Simulation summary

- orthorhombic Ca₃MnN₃ (Cmcm): GGA-PBEsol (remark: not the ground state) volume 14.9 Å³ per atom
- B20 PdAl: WC density of states within about 0.2 eV of the Fermi level 0.269 states/eV per atom
- RuBi2O6 (C2/m), +1.6% biaxial strain in the (100) plane: r²SCAN volume 13.4 Å³ per atom
- pyrochlore Sc₂Si₂O₇ (Fd3̄m): GGA-PBEsol volume 9.1 Å³ per atom [experiment: Sc2Si2O7 (C2/m): volume 11.47 Å³/atom (diffraction)]
- MgSc2Ir (P4/mmm), +0.5% biaxial strain in the (110) plane: r²SCAN volume 20.6 Å³ per atom
- trigonal Ba₆NiAu (P3̄1c): DFT-LDA density of states within about 0.4 eV of the Fermi level 0.916 states/eV per atom
- tetragonal Sr₂Sc₂O₅ (P4/mmm), -1% strain applied along the [100] axis: SevenNet-0 (machine-learned potential) volume 14.8 Å³ per atom
- ZrRu3N4 (Cmmm), at 3 GPa: r²SCAN density of states within about 0.2 eV of the Fermi level 0.857 states/eV per atom
- rhombohedral GeSb₆S₁₀ (R3̄m), under 1.5 GPa pressure: B1WC theoretical band gap 0.73 eV
- V8CrMo3 (C2/m), +1.5% biaxial strain in the (100) plane: HSE theoretical band gap 0.00 eV
- B2 PdCu (Pm-3m): r2SCAN-L density of states within about 0.2 eV of the Fermi level 0.899 states/eV per atom, mean Fermi velocity 3.186 10⁵ m/s
- tetragonal TiIr, -0.8% strain applied along the [001] axis: TPSS density of states within about 0.2 eV of the Fermi level 0.992 states/eV per atom, mean Fermi velocity 4.206 10⁵ m/s, uniaxial stress, positive in tension -1.877 GPa
- monoclinic Cu₂CdSiTe₄ (C2): r²SCAN volume 28.1 Å³ per atom
- tetragonal ordered Si₀.₅Sn₀.₅ (I4̄): evGW@r2SCAN theoretical band gap 0.90 eV
- RuFeIr4 (Pmmm): SevenNet-0 (machine-learned potential) lowest optical phonon at the zone centre (negative if imaginary) 48.69 cm⁻¹
- hexagonal Hg₂NBr: GGA-PBEsol volume 26.6 Å³ per atom
- orthorhombic N₃Cl (Cmc2₁), under 2 GPa pressure: HSE06+BSE binding energy of the lowest direct exciton 3.015 eV, energy of the lowest bright exciton 2.549 eV
- Ni2CoTaO6 (R3): GGA-PBEsol net magnetic moment 0.40 μB per atom
- trigonal Mg₃Zn₃Se₅Te (P3m1): GGA-PBEsol hole mass (harmonic mean over directions) 0.312 m_e
- rhombohedral SrMgPd₄Sn₂ (R3̄m): WC (remark: doubtful: it includes the strain energy of another functional's geometry) formation energy -0.70 eV per atom
- tetragonal CsAu₂P (I4₁/amd): GGA-PBEsol volume 35.3 Å³ per atom
- monoclinic GeBr₄ (C2/c), under 8 GPa pressure: GW (G0W0@HSE06) theoretical smallest direct gap 5.137 eV
- orthorhombic Ta₅Fe (Cmmm): MACE-MPA-0 (machine-learned potential) formation energy -0.02 eV per atom
- LuCr2Ga2 (I4/mmm): r²SCAN net magnetic moment 0.00 μB per atom